[TM] In4P (P-3m1, #164): average DOS within approximately ±0.2 eV of the Fermi level = 0.273 states/eV per atom
[PBEsol] Sn4HgSeTe4 (I4mm, #107), [110]–[001] shear strain: +1.5%: average DOS within approximately ±0.2 eV of the Fermi level = 0.292 states/eV per atom, ΔE vs. the undeformed cell = -0.488 meV per atom, stress in shear = 0.010 GPa
[r²SCAN] Zr4Ta2SiC4 (C2/m), at 2 GPa: cell parameter a = 5.838 angstrom, cell parameter along the b axis = 10.05 angstrom, c lattice constant = 5.834 angstrom, volumetric mass density = 8.376 g/cm^3, mean nearest-neighbor separation = 2.274 angstrom, shortest Si–neighbor distance in the first coordination shell = 2.394 angstrom
[r2SCAN+D3(BJ)] alpha-CO (P2_13, #198), at 2 GPa: volume = 16.0 Å3/atom
[optB88-vdW] SO3 (P2_1/c, #14), [001]–[010] shear strain: +2.25%: orientationally averaged effective hole mass (harmonic average) = 3.422 m_e
[PBEsol] YbCu2 (Fd-3m, #227), at the lattice parameters of YbPt2 (remark: doubtful: two programs disagree under PBEsol): average DOS within approximately ±0.2 eV of the Fermi level = 0.697 states/eV per atom
[r²SCAN] Pb5Si10C (P3m1): volumetric mass density = 5.615 g/cm^3, mean nearest-neighbor separation = 2.409 angstrom, cell parameter a = 3.878 angstrom, c lattice constant = 30.18 angstrom, mean bond length between the Pb site and its 4 nearest neighbours = 2.964 angstrom
[PBEsol+D3(BJ)] CsBrF6 (R-3m, #166) (remark: doubtful): electron effective mass m* = 1.76 m_e
[GFN1-xTB (tight binding)] GaB5N3As3 (Cm, #8): volume = 12.3 Å3/atom
[r²SCAN] CsKSe (P4/nmm): volume = 40.1 Å3/atom
[PBEsol] cubic ZrN: volume = 11.8 Å3/atom [expt.: volume 11.99 Å³/atom (diffraction)]
[PET-OMat-S+D3(BJ) (machine-learned potential)] SnPt2S3Se3 (P3m1, #156), -0.8% isotropic strain within the (0001) plane (remark: doubtful: it relaxed to a cell whose proportions differ from the given one's by over 8%): ΔE vs. the undeformed cell = 1.422 meV per atom, half-trace of the in-plane stress tensor (compression negative) = -1.414 GPa
[PBEsol] CsAu2PO4 (I-42m, #121): volume = 15.5 Å3/atom
[PBEsol] Ga4NP2As (Pm, #6): formation energy = -0.28 eV/atom
[PBEsol] PtCo5Al6 (Cmmm, #65), at 4 GPa: net spin moment = 0.11 μB per atom
[HSE06] InGaF6 (R-3, #148): electron effective mass m* = 0.49 m_e
[r2SCAN+rVV10] Ti5Fe4Ir (P4/mmm, #123) (remark: doubtful): formation energy = -0.40 eV/atom
[HSE06] GaVSe4 (P1, #1): net spin moment = 0.17 μB per atom
[BEEF-vdW] CoGeO3 (R32, #155), spins antiparallel between neighbouring (10-10) planes: max. atomic spin moment m_s = 2.557 μB [expt.: CoGeO3 (C2/c): ordered moment 4.39 μB (single crystal, for Co, 3 K, single-crystal neutron diffraction)]
[HSE06+D3] CH4N2Se (Pmc2_1, #26), at 1 GPa: cell parameter a = 8.566 angstrom, volumetric mass density = 2.311 g/cm^3, mean nearest-neighbor separation = 1.159 angstrom, shortest Se–neighbor distance in the first coordination shell = 1.863 angstrom, maximum first-shell bond length around selenium = 1.863 angstrom, change in cell volume = -8.119 %
[PET-OMat-S (machine-learned potential)] Mo5Mn3 (P4/mmm, #123): lowest zone-centre optic mode frequency (negative when imaginary) = 57.26 1/cm
[HSE06] TiNiPt2AlGa (Pmm2, #25), Pmm2 ordered phase, 100% dissimilar pairs: average DOS within approximately ±0.4 eV of the Fermi level = 0.474 states/eV per atom
[MGGAC] NiPt6In (P4/mmm, #123), biaxially strained by +2% in the (100) plane, cell otherwise fixed: average DOS within approximately ±0.2 eV of the Fermi level = 1.266 states/eV per atom
[GFN1-xTB (tight binding)] cubic TiC: G_H = 140.0 GPa, Hill Young's modulus E_H = 358.7 GPa, C11 = 463.1 GPa, C12 = 177.4 GPa, C44 = 138.2 GPa, isotropic Poisson ratio (VRH) = 0.281 [expt.: shear modulus 188 GPa (isotropic average), Young's modulus 450 GPa, C11 500 GPa, C12 113 GPa (cubic, single crystal, 298 K), C44 175 GPa (NaCl structure), Poisson's ratio 0.19 (face centered cubic)]